{"formula": "Sr4V2O4(Se2O5)(SeO3)4", "sg": "Fdd2, orthorhombic", "xc": "BLYP", "remark": "it relaxed far from the starting structure", "energy of formation [eV/atom]": -1.82}
{"formula": "tetragonal potassium tetrahydridoborate", "xc": "AM05", "volume [Å³/atom]": 12.4, "experiment": "volume = 12.01 Å³/atom (diffraction)"}
{"formula": "alpha-lanthanum carbide", "xc": "DFT (PBEsol)", "energy of formation [eV/atom]": -0.13, "experiment": "formation enthalpy = -17 kcal/mol (298 K)"}
{"formula": "Zr5Pb3", "sg": "P63/mcm, hexagonal", "xc": "r²SCANh", "lattice constant a [Å]": 8.607, "lattice constant c [Å]": 5.852, "experiment": "a = 8.529, c = 5.864 Å (D8_8)"}